Computed values

Measurements on FeAl2O4 (hercynite, Fd-3m) find a refractive index of 1.835 (at 589 nm). At the PBEsol+U, of the electrons alone, at long wavelengths level, FeAl<sub>2</sub>O<sub>4</sub> (ferrous aluminate) (I4<sub>1</sub>/amd) shows a birefringence δ of 0.045 and a refraction index of 1.923.

In experiments on BiFeO3 (R3c), the size of the birefringence is 0.34 (at 550 nm, optically negative, 297 K, retardation measured on an oblique cut). In experiments on BiFeO3 (R3c), the refractive index is 2.6 (film, at 635 nm, approximate, on quartz, grown at 700 °C, transmission). According to HSE06, on the structure from r2SCAN+U, of the electrons alone, at long wavelengths, rhombohedral bismuth iron oxide (R3c) has a birefringence δ of 0.126 and a refraction index of 2.518.

According to B3LYP, of the electrons alone, at long wavelengths, Cu<sub>3</sub>TaSe<sub>4</sub> (copper tantalum selenide) (P-43m) has a birefringence δ of 0.000 and a refraction index of 2.317.

At the r2SCAN, of the electrons alone, at long wavelengths level, Hf<sub>3</sub>TiO<sub>8</sub> (I-42m) shows a birefringence δ of 0.130 and a refraction index of 2.235.

According to r2SCAN, of the electrons alone, at long wavelengths, MgTe (magnesium telluride) (P6<sub>4</sub>22) has a birefringence δ of 0.092 and a refraction index of 2.515.

At the r2SCAN, of the electrons alone, at long wavelengths level, B<sub>3</sub>O<sub>2</sub>F<sub>5</sub> (P2<sub>1</sub>) shows a birefringence δ of 0.056 and a refraction index of 1.374.

According to r2SCAN, of the electrons alone, at long wavelengths, InAlSb2 (Pna21) has a birefringence δ of 0.077 and a refraction index of 3.393.

At the HSE06, on the structure from r2SCAN, of the electrons alone, at long wavelengths level, GdB<sub>3</sub>O<sub>6</sub> (gadolinium metaborate) (C2/c) shows a birefringence δ of 0.087 and a refraction index of 1.755.

At the r2SCAN, of the electrons alone, at long wavelengths level, SiP3H (R3) shows a birefringence δ of 0.162 and a refraction index of 3.010.

According to r2SCAN, of the electrons alone, at long wavelengths, Li2O2 (P-6m2) has a birefringence δ of 0.301 and a refraction index of 1.658.

According to HSE06, of the electrons alone, at long wavelengths, ScIn(OCN)2(OH)4 (P1) has a birefringence δ of 0.190 and a refraction index of 1.570.

At the B3LYP, of the electrons alone, at long wavelengths level, NaAlTi<sub>7</sub>O<sub>16</sub> (Pmm2) shows a birefringence δ of 0.663 and a refraction index of 1.943.

According to r2SCAN+U, of the electrons alone, at long wavelengths, Na<sub>3</sub>Li<sub>2</sub>Cu<sub>3</sub>Ti<sub>4</sub>O<sub>12</sub> (P-62m) has a birefringence δ of 0.298 and a refraction index of 2.222.

At the r2SCAN, of the electrons alone, at long wavelengths level, LiTbMgWN<sub>4</sub> (Pc) shows a birefringence δ of 0.099 and a refraction index of 2.258.

In experiments on GeO2 (hexagonal, P3121), the size of the birefringence is 0.04. In experiments on GeO2 (quartz, P3121), the refractive index is 1.735. According to B3LYP, of the electrons alone, at long wavelengths, GeO2 (Pn-3m) has a birefringence δ of 0.000 and a refraction index of 1.907.

At the r2SCAN+U, of the electrons alone, at long wavelengths level, NbVO5 (Pnma) shows a birefringence δ of 0.214 and a refraction index of 2.151.

According to r2SCANh, of the electrons alone, at long wavelengths, Zn<sub>2</sub>GaPN<sub>4</sub> (I-4) has a birefringence δ of 0.011 and a refraction index of 2.212.

At the r2SCAN, of the electrons alone, at long wavelengths level, NaSnN (P6<sub>3</sub>mc) shows a birefringence δ of 0.639 and a refraction index of 2.728.

Experiment gives PbTiO3 (tetragonal, P4mm) a refractive index of 2.75 (at 589 nm). At the r2SCANh, of the electrons alone, at long wavelengths level, pre-perovskite PbTiO3 (I4/m) shows a birefringence δ of 0.015 and a refraction index of 2.241.

According to r2SCANh, of the electrons alone, at long wavelengths, Ca<sub>6</sub>GeO<sub>8</sub> (Fm-3m) has a birefringence δ of 0.000 and a refraction index of 1.795.

According to r2SCANh, of the electrons alone, at long wavelengths, Sn<sub>3</sub>GeS<sub>4</sub> (R3) has a birefringence δ of 0.058 and a refraction index of 2.851.

According to r2SCANh, of the electrons alone, at long wavelengths, ilmenite-type sodium metaniobate (R-3) has a birefringence δ of 0.358 and a refraction index of 1.899.

At the r2SCANh, of the electrons alone, at long wavelengths level, MgTiMoO<sub>6</sub> (R3) shows a birefringence δ of 0.163 and a refraction index of 2.191.

At the r2SCANh, of the electrons alone, at long wavelengths level, CdTiMoO6 (P3) shows a birefringence δ of 0.376 and a refraction index of 2.197.